Computed values

MgMnSi (#129); DFT (r2SCAN); lattice constant a 3.838 Å; lattice constant c 6.426 Å; density 3.766 g/cm³; mean distance to the nearest neighbour 2.542 Å
NaInAs (#12), biaxially strained by +1% in the (001) plane; DFT (PBEsol); lattice constant a 10.99 Å; lattice constant b 4.154 Å; lattice constant c 7.555 Å; density 4.764 g/cm³; mean distance to the nearest neighbour 2.813 Å; shortest distance from In to its first shell of neighbours 2.712 Å
CuBi (#51), biaxially strained by +1% in the (001) plane; r2SCAN+D3(BJ); lattice constant a 5.164 Å; lattice constant b 4.249 Å; lattice constant c 7.906 Å; density 10.44 g/cm³; mean distance to the nearest neighbour 2.649 Å; shortest distance from Cu to its first shell of neighbours 2.566 Å; vs lab value: CuBi (orthorhombic, Co2InTb type, Pmma): a = 5.189, b = 4.231, c = 7.867 Å (100 K, Pmma setting, synchrotron powder XRD, on the paper's own axes)
Cs₂NaNbOF₅ (#107), +1% [110] uniaxial strain; DFT (r2SCAN); lattice constant a 6.334 Å; lattice constant c 8.706 Å; density 4.686 g/cm³; mean distance to the nearest neighbour 2.259 Å; shortest distance from O to its first shell of neighbours 1.776 Å; longest distance from O to its first shell of neighbours 1.776 Å